DFT results

When Pb$_{3}$Zr$_{2}$HfO$_{9}$ [Pm] is calculated with MACE-MPA-0 (machine-learned potential) (remark: without LO-TO splitting), the highest optical phonon frequency at Γ is 712 cm-1.
We ran PET-OMat-S (machine-learned potential) on RuFe$_{3}$Sn$_{4}$ [R3] (remark: without LO-TO splitting) and found that its highest optical phonon frequency at Γ is 234 cm-1.
When Sn2SSe [R-3m] (on the lattice of Pb2SSe) is calculated with MACE-MPA-0 (machine-learned potential) (remark: without LO-TO splitting), the highest optical phonon frequency at Γ is 160 cm-1.
We ran PBE+D3(BJ) on W4Se7Te [P3m1] (-2.4% biaxial strain in the (0001) plane) (remark: without LO-TO splitting) and found that its highest optical phonon frequency at Γ is 309 cm-1.
When PtPd2NiSi4 [Pm] is calculated with PET-OMat-S (machine-learned potential) (remark: without LO-TO splitting), the highest optical phonon frequency at Γ is 405 cm-1.
When ordered Zr$_{0.25}$Ti$_{0.75}$O$_{2}$ [P2] (at 15 GPa) is calculated with DFT (PBEsol) (remark: without LO-TO splitting), the highest optical phonon frequency at Γ is 812 cm-1.
We ran PET-MAD-S 1.6 (machine-learned potential) on Cd6STe5 [P-4m2] (remark: without LO-TO splitting) and found that its highest optical phonon frequency at Γ is 233 cm-1.
We ran PET-OMAD-S (machine-learned potential) on Hg3ZnSe4 [P3m1] (remark: without LO-TO splitting) and found that its highest optical phonon frequency at Γ is 212 cm-1.
When GeSnO$_{3}$ [Amm2] (at 7.5 GPa) is calculated with DFT (PBE) (remark: without LO-TO splitting), the highest optical phonon frequency at Γ is 740 cm-1.
We ran rev-vdW-DF2 on InGa$_{2}$P$_{2}$As [P3m1] (remark: without LO-TO splitting) and found that its highest optical phonon frequency at Γ is 336 cm-1.
We ran DFT (PBE) on B2 CoAl [Pm-3m] (remark: without LO-TO splitting) and found that its highest optical phonon frequency at Γ is 328 cm-1.
We ran PET-OMat-S (machine-learned potential) on Pt$_{2}$PdRuSi$_{4}$ [Pm] (remark: without LO-TO splitting) and found that its highest optical phonon frequency at Γ is 415 cm-1.
We ran PET-OMat-S (machine-learned potential) on HfTa2Fe [P4/mmm] (remark: without LO-TO splitting) and found that its highest optical phonon frequency at Γ is 202 cm-1.
We ran PET-OMat-S (machine-learned potential) on RbHgBr3 [Pm-3m] (remark: without LO-TO splitting) and found that its highest optical phonon frequency at Γ is 131 cm-1.
When Na$_{3}$BiO$_{4}$ [I$\bar{4}$2m] is calculated with DFT (PBE) (remark: without LO-TO splitting), the highest optical phonon frequency at Γ is 596 cm-1.
When layered hexagonal AlN [P6$_{3}$/mmc] (at 10 GPa) is calculated with DFT (PBEsol) (remark: without LO-TO splitting), the highest optical phonon frequency at Γ is 737 cm-1. When AlN (F-43m) is measured, the highest zone-centre phonon is 646 cm⁻¹ (film, infrared spectroscopic ellipsometry).